SevenNet-0 (machine-learned potential) run on trigonal AlGaInP3 (P3m1), relaxed from P3m1 polymorph 2 finished: cell volume per atom = 23 Å³/atom
PET-OMat-S (machine-learned potential) run on Ga5AlAs6 (R3) finished: cell volume per atom = 24 Å³/atom
PBEsol run on TcN (Pm-3m), at 3 GPa finished: cell volume per atom = 11 Å³/atom
PET-OMat-S+D3(BJ) (machine-learned potential) run on cubic AgAl5S8 (F-43m), at a pressure of 9 GPa finished: cell volume per atom = 17 Å³/atom
MACE-MPA-0 (machine-learned potential) run on monoclinic Ag7LiO4 (C2/m) finished: cell volume per atom = 18 Å³/atom
PBE run on cubic Ge6Hf4Pt7 (Im-3m) finished: cell volume per atom = 17 Å³/atom
SevenNet-l3i5 (machine-learned potential) run on orthorhombic O6SnSr2Zr (Amm2), at a pressure of 4 GPa finished: cell volume per atom = 14 Å³/atom
PBEsol run on wurtzite beryllium oxide (P63mc), uniaxial [0001] strain of -1.6% finished: cell volume per atom = 7 Å³/atom; vs measured: unstrained BeO (P63mc): volume 6.90 Å³/atom (diffraction)
r2SCAN run on BaSrNb2O6 (Fm-3m), +1% biaxial strain in the (001) plane finished: cell volume per atom = 14 Å³/atom
MACE-MPA-0 (machine-learned potential) run on orthorhombic Ag2SiO3 (silver metasilicate) (Cmcm) finished: cell volume per atom = 15 Å³/atom; vs measured: Ag2SiO3 (P212121): volume 13.35 Å³/atom (diffraction)
MACE-MPA-0+D3(BJ) (machine-learned potential) run on cubic GaIn3P4 (P-43m), uniaxial [110] strain of -2% finished: cell volume per atom = 24 Å³/atom
PBEsol run on orthorhombic NbO6Pb2Sb (Amm2), (001)-plane biaxial strain: +2.4% finished: cell volume per atom = 16 Å³/atom
PET-OMat-S (machine-learned potential) run on monoclinic Mo2S3 (molybdenum sesquisulfide) (P21/m), (100)-plane biaxial strain: -2.4% finished: cell volume per atom = 16 Å³/atom; vs measured: unstrained Mo2S3 (P21/m): volume 16.48 Å³/atom (diffraction)
MACE-MPA-0 (machine-learned potential) run on CdInAlO4 (R3m), -1% uniaxial strain along [0001] finished: cell volume per atom = 13 Å³/atom
PBEsol run on HfNbC2 (R-3m) finished: cell volume per atom = 12 Å³/atom
PBEsol run on Hg2SSe (P63mc) finished: cell volume per atom = 27 Å³/atom
LDA run on tetragonal K2NbO6Ta (P4/mmm), at a pressure of 10 GPa finished: cell volume per atom = 12 Å³/atom
PBE run on CsB2C6 (Amm2) finished: cell volume per atom = 16 Å³/atom
PET-MAD-S 1.6 (machine-learned potential) run on orthorhombic Si8Ti2VW (C222) finished: cell volume per atom = 13 Å³/atom
SevenNet-l3i5 (machine-learned potential) run on orthorhombic BaO6SrZr2 (Imm2), uniaxial [001] strain of -1.2% finished: cell volume per atom = 15 Å³/atom
vdW-DF run on anatase HfO2 (I41/amd) finished: cell volume per atom = 15 Å³/atom; vs measured: HfO2 (P21/c): volume 11.53 Å³/atom (diffraction)
PET-OMat-S (machine-learned potential) run on rutile FeF2 (P42/mnm) finished: cell volume per atom = 13 Å³/atom; vs measured: volume 12.17 Å³/atom (diffraction)
rev-vdW-DF2 run on rhombohedral SSeZr (R3m) finished: cell volume per atom = 24 Å³/atom
r2SCAN run on trigonal Ba2N2O12Si6Sr (P3), at a pressure of 6 GPa finished: cell volume per atom = 13 Å³/atom
PBEsol run on cubic perovskite lead titanate, initial space group: Pm-3m finished: cell volume per atom = 12 Å³/atom; vs measured: PbTiO3 (P4mm): volume 12.66 Å³/atom (90 K, diffraction)
PBEsol run on NiAgCu2 (I-4m2), +2.4% uniaxial strain along [110] finished: cell volume per atom = 12 Å³/atom
PBE run on CsCl-type cobalt aluminide finished: cell volume per atom = 12 Å³/atom
LDA run on hexagonal AlInO3 (P63/mmc) finished: cell volume per atom = 11 Å³/atom
PBEsol run on orthorhombic Nb3O8Ta (Cmmm) finished: cell volume per atom = 12 Å³/atom
PET-OMat-S (machine-learned potential) run on Fe2CoPd (Cmmm), +1% biaxial strain in the (010) plane finished: cell volume per atom = 13 Å³/atom
PW91 run on tetragonal LiAs (lithium monoarsenide) (P4/mmm) finished: cell volume per atom = 16 Å³/atom; vs measured: LiAs (P21/c): volume 18.01 Å³/atom (diffraction)
rigid-ion Morse (force field) run on trigonal GeO8Si3 (P321), P321 ordering, 12% unlike pairs finished: cell volume per atom = 18 Å³/atom